DFT results

When MgV3O4 [P-4m2] is calculated with DFT (r2SCAN), the ΔE_f is -2.39 eV/atom.

We ran DFT (r2SCAN) on Re2Hf3Li [P4/mmm, tetragonal] and found that its ΔE_f is -0.19 eV/atom.

When Ta2Be3Ge [P63/mmc] is calculated with DFT (r2SCAN), the ΔE_f is -0.34 eV/atom.

When FeB-type PtY is calculated with DFT (r2SCAN), the ΔE_f is -1.35 eV/atom. In the lab, it shows a formation enthalpy of -208 kJ/mol (powder, direct synthesis calorimetry at 1473 K).

We ran DFT (r2SCAN) on TaTiC [Pnma, orthorhombic] and found that its ΔE_f is -0.72 eV/atom.

When C16 NiZr2 is calculated with DFT (r2SCAN), the ΔE_f is -0.30 eV/atom. Experimentally, it has a formation enthalpy of -93.61 kJ/mol (298 K, direct synthesis calorimetry).

We ran DFT (r2SCAN) on Zn5O4 [P-4m2, tetragonal] and found that its ΔE_f is -1.35 eV/atom.

When GaMo2N [P6_3/mmc, hexagonal] is calculated with DFT (r2SCAN), the ΔE_f is -0.20 eV/atom.

We ran r2SCAN+rVV10 on Y3Si2Te2 [P-6m2, hexagonal] and found that its ΔE_f is -1.24 eV/atom.

When Be2Ni2CoZr [Cmmm, orthorhombic] is calculated with DFT (r2SCAN), the ΔE_f is -0.39 eV/atom.

When Ni6TiSi [Fm-3m, cubic] is calculated with DFT (r2SCAN), the ΔE_f is -0.40 eV/atom.

When ZrHfO4 [P-1, triclinic] is calculated with DFT (r2SCAN), the ΔE_f is -3.77 eV/atom.

We ran DFT (r2SCAN) on Ti3Si [I-4, tetragonal] and found that its ΔE_f is -0.51 eV/atom.

When Ta3Ti [Immm, orthorhombic] is calculated with DFT (r2SCAN), the ΔE_f is 0.06 eV/atom.

When SrThN2 [R-3m] is calculated with DFT (r2SCAN), the ΔE_f is -1.54 eV/atom.

When Ni2CoMn3 [P4/mmm, tetragonal] is calculated with DFT (r2SCAN), the ΔE_f is -0.27 eV/atom.

We ran vdW-DF-cx on Hf2MgN2 [P-3m1, trigonal] and found that its ΔE_f is -1.13 eV/atom.

We ran DFT (PBEsol) on BePtLaO [P4/nmm, tetragonal] and found that its ΔE_f is -1.84 eV/atom.

We ran DFT (r2SCAN) on YHf7TaAl3 [P4mm] and found that its ΔE_f is -0.17 eV/atom.

When AlCo4Fe5 [P4/mmm, tetragonal] is calculated with DFT (r2SCAN), the ΔE_f is -0.24 eV/atom.

When Ga2HgO4 [Fd-3m, cubic] is calculated with r2SCAN+rVV10, the ΔE_f is -1.62 eV/atom.

We ran DFT (r2SCAN) on HgZnSnO4 [P4122] and found that its ΔE_f is -1.34 eV/atom.

We ran DFT (r2SCAN) on Zr4Lu3O12 [R3, rhombohedral] and found that its ΔE_f is -3.71 eV/atom.

We ran DFT (PBEsol) on PbAu3Ca4 [P4/mmm, tetragonal] and found that its ΔE_f is -0.71 eV/atom.